Simulation summary

monoclinic BZr2 (space group No. 12); HSE06 hybrid DFT; volume 17 Å³ per atom
Ba3CaMg2 (space group P4/mmm); DFT (PBEsol); lowest q = 0 optical phonon frequency ν_opt (minus sign if imaginary) 45.58 cm^-1
GaNbO4 (space group P2/c), (001) surface, 7.4 Å film; TM; ionisation energy 6.7 eV
Bi2Ca6Pd, film with its surfaces parallel to the (10-10) planes, thickness t ≈ 7 Å (ordered-cell indices), Mg substitution at the outermost Ca sites; DFT (PBEsol); electronic density of states near the Fermi level (within about 0.2 eV) 0.570 states/eV per atom
monoclinic C4Ti5V3 (space group No. 8), neutral carbon vacancy (site 4 of 4), 36-atom supercell, referenced to the pure elements; DFT (PBEsol); formation energy 2.6 eV
rhombohedral Sc2Se3 (space group No. 167); DFT (PBEsol); calculated band gap 1.0 eV; vs experimental value: Sc2Se3 (Fddd): band gap 2.13 eV
MgSnZn2O4 (space group Cm), (010) surface, 6.7 Å film; HSE12; ionisation energy 5.3 eV
trigonal Hf2Te6Ti (space group No. 162); r²SCAN+rVV10 (remark: doubtful: it includes the strain energy of another functional's geometry); ΔH_mix relative to TiTe2 (P-3m1) and HfTe2 (P-3m1) 9.336 meV atom⁻¹
Al5Pd2Zr, film with its surfaces parallel to the (100) planes, thickness t ≈ 10 Å (ordered-cell indices), In substitution at the outermost Al sites; DFT (PBEsol); electron work function 4.3 eV
monoclinic CoI2O6 (space group No. 4); HSE06 hybrid DFT; lattice parameter a 5.521 angstrom; unit-cell parameter b 5.289 angstrom; lattice constant c 9.392 angstrom; crystal density 4.950 g cm⁻³; average nearest-neighbor distance ⟨dNN⟩ 1.837 angstrom; conventional unit cell angle β 90.20 deg; vs experimental value: a = 10.939, b = 5.071, c = 10.936 Å (single crystal, single-crystal X-ray diffraction, on the paper's own axes); CoI2O6 (phase not stated): density 5 g/cm³ (292 K)
rhombohedral Mo2Ta5 (space group No. 166); HSE06 hybrid DFT; K0 221 GPa
monoclinic Ca2O8Ti3 (110) (space group No. 12), slab thickness = 10.4 Å; r2SCAN meta-GGA; specific surface energy 1.0 J/m^2
Y4Ni3Ga (space group Pmm2); WC (remark: doubtful: it includes the strain energy of another functional's geometry); formation energy from the elements -0.5 eV per atom
trigonal Co2F6Pb (space group No. 162), neutral lead self-interstitial, 27 atoms per supercell; AM05; net spin magnetic moment per cell 18 μB; highest spin moment of any atom 2.599 μB
orthorhombic Ge4Ir (001) (space group No. 68), slab thickness = 5.7 Å; HSEsol; calculated band gap 0.0 eV
tetragonal Ba2In2O5 (space group No. 123), substitutional germanium on the indium site, dopant: Ge, 25%; DFT (PBEsol) (remark: doubtful); net spin magnetic moment per cell 0.125 μB; highest spin moment of any atom 0.010 μB